{"formula": "Hf2ScN", "sg": "P63/mmc", "xc": "r2SCAN+SOC", "D(E) averaged from about 0.2 eV below to about 0.2 eV above E_F [states/eV per atom]": 0.774}
{"formula": "Rb4Pd2Se3S", "sg": "Cm", "xc": "PBEsol", "remark": "doubtful", "electron effective mass m* [m₀]": 0.62}
{"formula": "MgPb7SSe7", "sg": "P3m1", "xc": "LDA", "harmonic average of the effective mass of holes over crystal directions [m₀]": 0.228}
{"formula": "CoCu5", "sg": "Cmmm", "case": "in the unit cell of PdCu5", "xc": "PET-OMat-S (machine-learned potential)", "remark": "without LO-TO splitting", "ω_max(Γ) [cm⁻¹]": 218}
{"formula": "Cd5Se3Te2", "sg": "R3m", "xc": "Hartree-Fock+SOC", "calculated minimum direct band gap [eV]": 6.071, "measured": "CdSe0.6Te0.4 (hexagonal, P63mc): band gap = 1.55 eV (film, optical absorption)"}
{"formula": "zinc telluride", "case": "(001)-plane biaxial strain: -0.5%", "xc": "HSE06", "calculated band gap E_g [eV]": 2.26, "measured": "unstrained ZnTe (F-43m): band gap = 2.26 eV"}
{"formula": "Ca3S2Te", "sg": "P-3m1", "case": "-2.25% biaxial strain in the (0001) plane, other dimensions held", "xc": "PET-OMat-S (machine-learned potential)", "lowest zone-center optical phonon frequency (negative if imaginary) [cm⁻¹]": 94.87}
{"formula": "Mg3Pt2Au", "sg": "P4/mmm", "case": "(110)-plane biaxial strain: +0.75%", "xc": "PET-OMAD-S (machine-learned potential)", "remark": "without LO-TO splitting", "ω_max(Γ) [cm⁻¹]": 305}